Simulation summary

| Compound | Symmetry | Case | lab value | Method | Remark | Volume per atom [Å3/atom] |
|---|---|---|---|---|---|---|
| SnGeBi4Te8 | C2/m, #12 | - | - | MACE-MPA-0 (machine-learned potential) | - | 32.9 |
| scheelite-type YVO4 | I41/a | - | YVO4 (I41/amd): volume = 13.28 Å³/atom (diffraction) | MACE-MPA-0 (machine-learned potential) | - | 12.4 |
| chalcopyrite zinc germanium arsenide | - | - | volume = 22.40 Å³/atom (diffraction) | PET-OMAD-S (machine-learned potential) | - | 22.4 |
| Hf2SeS | Imm2, #44 | - | - | r2SCAN meta-GGA | - | 18.1 |
| NaLiSbNbS6 | R3, #146 | - | - | PET-OMAD-S (machine-learned potential) | - | 24.3 |
| Y3In2N5 | R-3m, #166 | - | - | MACE-MPA-0 (machine-learned potential) | - | 14.1 |
| AuIn | R-3m, #166 | - | - | PET-OMAD-S (machine-learned potential) | doubtful: it relaxed to a cell whose proportions differ from the given one's by over 8% | 20.6 |
| BaSrTi2O6 | P4/mmm | -0.5% uniaxial strain along [001] | - | rigid-ion Morse (force field) | - | 12.4 |
| NbMo3C2N2 | P3m1, #156 | ε_biax = +1.2% in the (0001) plane | - | PET-MAD-S 1.6 (machine-learned potential) | - | 10.7 |
| tetragonal La2CoO4 | I4/mmm, #139 | - | La2CoO4 (Cmce): volume = 13.50 Å³/atom (diffraction) | MACE-MPA-0 (machine-learned potential) | - | 13.8 |
| RuGe2 | Cmce, #64 | - | - | DFT (PBEsol) | - | 16.0 |
| Y2TaNbO8 | C2, #5 | ε_biax = +2.4% in the (010) plane | - | SevenNet-l3i5 (machine-learned potential) | - | 13.1 |
| ScAlN2 | P3m1, #156 | - | - | WC | - | 12.3 |
| CdHg3S2Se2 | P3m1, #156 | at a pressure of 8 GPa | - | DFT (PBE) | - | 25.1 |
| GaAl3As4 | Amm2, #38 | ε_biax = -1.2% in the (100) plane | - | GFN1-xTB (tight binding) | - | 21.9 |
| AlInO3 | R3c, #161 | [11-20] axis strained uniaxially by -1.5% | - | MACE-MPA-0 (machine-learned potential) | - | 10.5 |
| Li2In3Sn2Pb | Pmmm | -0.75% biaxial strain in the (001) plane | - | PW91 | - | 25.5 |
| matlockite (PbFCl) | P4/nmm, #129 | - | volume = 20.40 Å³/atom (diffraction) | SevenNet-l3i5 (machine-learned potential) | - | 21.1 |
| wurtzite beryllium oxide | P63mc, #186 | ε_biax = +1.6% in the (10-10) plane | unstrained BeO (P63mc): volume = 6.90 Å³/atom (diffraction) | Tersoff (force field) | - | 7.6 |
| CdHg2Te3 | Imm2, #44 | - | - | Stillinger-Weber (force field) | - | 33.8 |
| MgZnO2 | P3m1, #156 | - | - | MACE-MPA-0 (machine-learned potential) | - | 12.3 |
| hexagonal Ag2O | P-3m1 | - | Ag2O (Pn-3m): volume = 17.98 Å³/atom (diffraction) | DFT (PBE) | - | 14.7 |
| GaSb (gallium antimonide) | I-4m2, #119 | - | - | DFT (PBEsol) | - | 22.8 |
| ZnReS4 | P2/m, #10 | at a pressure of 9 GPa | - | SevenNet-l3i5 (machine-learned potential) | doubtful: it relaxed to a cell whose proportions differ from the given one's by over 8% | 15.6 |